revPBE gives a (110)-oriented surface of TiNi2AuZn2 (P4mm, tetragonal) (t_film = 6.3 Å) a near-Fermi-level density of states (DOS, window half-width ≈ 0.2 eV) of 0.638 states/eV per atom.

PBEsol gives ScIn3Al2N6 (Cm, monoclinic) a formation energy per atom of -0.74 eV/atom.

MACE-MPA-0 (machine-learned potential) predicts that the (010) surface of La2YLuO6 (Cm) (5.7 Å film) has a surface energy per unit area of 1.04 J/m2.

LDA predicts that K2MgCrF6 (I4/mmm, tetragonal) has an electron effective mass m* of 2.58 m_e.

PBEsol predicts that ordered Cs0.5Rb0.5Cl (P4/mmm, tetragonal) has a maximum zone-centre phonon frequency ω_max of the modelled cell of 137.0 cm^-1 and a RbCl–CsCl mixing energy (Pm-3m endmembers as reference) of 9.628 meV atom⁻¹.

LDA predicts that As(P) in cubic GaP (1/16 substitution) has a ΔE_sub of 0.18 eV.

r²SCAN predicts that Ir2PdNi3Si3 (Amm2, orthorhombic) has a calculated E_gap of 0.00 eV.

revPBE predicts that YGaAlN3 (Cm, monoclinic) has a formation energy per atom of -1.15 eV/atom.

WC gives a (100)-oriented surface of ordered In0.4Ga0.6Sb (Imm2, orthorhombic) (t_film = 8.9 Å) a valence band maximum below the vacuum level of 4.48 eV.

PBEsol gives HfZr2N3 (P-3m1, trigonal) a lowest optical-branch frequency at the BZ center (negative for an imaginary mode) of 127.3 cm^-1.

PBEsol predicts that Ga5AsSb4 (Cm) has an a of 14.12 Å, a lattice constant b of 4.269 Å, a lattice constant c of 10.43 Å, a ρ of 5.537 g cm⁻³, an avg. NN distance r_NN of 2.572 Å and a ∠(a, c) of the conventional cell of 119.6 deg.

PBE predicts that C(N) (site 2 of 2) in β-Si3N4 (1/16 substitution) has a ΔE_sub of 3.35 eV.

PBEsol gives a (11-20)-oriented surface of wurtzite InAs (t_film = 10.7 Å) a valence band maximum below the vacuum level of 5.03 eV. Measurements on InAs (F-43m) find an ionisation energy of 5.3 eV (photoemission threshold).

HSE06@PBE predicts that a (010)-oriented surface of ordered Ge0.5Si0.5O2 (Cmmm, orthorhombic) (t_film = 12.3 Å) has a valence band maximum below the vacuum level of 9.13 eV.

PW91 gives a (10-10)-oriented surface of Ag2In3 (P-3m1, trigonal) (t_film = 12.4 Å) a near-Fermi-level density of states (DOS, window half-width ≈ 0.2 eV) of 0.473 states/eV per atom.

PBEsol gives B1 AlAs an atomic volume of 18.1 Å³/atom. Experimentally, AlAs (F-43m) has a volume of 22.67 Å³/atom (diffraction).

HSE06@PBE predicts that a (0001)-oriented surface of akimotoite (MgSiO3) (R-3, rhombohedral) (t_film = 13.7 Å) has a calculated E_gap of 5.41 eV. When bulk MgSiO3 (enstatite, Pbca) is measured, the band gap is 8.8 eV (300 K, normal-incidence specular reflectance).

HSE06@PBE predicts that a sheet of SiS2 (P42/nmc) (4 layers) has a calculated E_gap of 2.64 eV.

PBE predicts that I(S) (next to 2 Hf and 1 Te) in a sheet of ordered HfTe1.5S1.5 (1/12 substitution) has an a of 3.750 Å, a lattice constant b of 5.757 Å, a vertical height h between the lowest and highest atoms of 7.114 Å, a doped-site bond distance d_avg, averaged over the 3 nearest neighbours of 3.103 Å and a relative change in area per atom of 5.189 %.

PET-OMat-S (machine-learned potential) predicts that RbLi4La (P6/mmm, hexagonal) has an elastic tensor component C44 of 4.51 GPa.

r²SCAN gives ordered NiPdGe0.5Si1.5 (Pm, monoclinic) a near-Fermi-level density of states (DOS, window half-width ≈ 0.4 eV) of 0.273 states/eV per atom.

PBE gives Fe2CoPd (P4/mmm) (remark: without LO-TO splitting) a maximum zone-center phonon frequency (no LO-TO splitting) of 250 cm^-1.

PET-OMat-S (machine-learned potential) predicts that the (11-20) surface of ScGaN2 (P3m1) (8.4 Å film) has a surface energy per unit area of 1.31 J/m2.

LDA predicts that In2GaSeS3 (P3m1) has a near-Fermi-level density of states (DOS, window half-width ≈ 0.2 eV) of 0.421 states/eV per atom.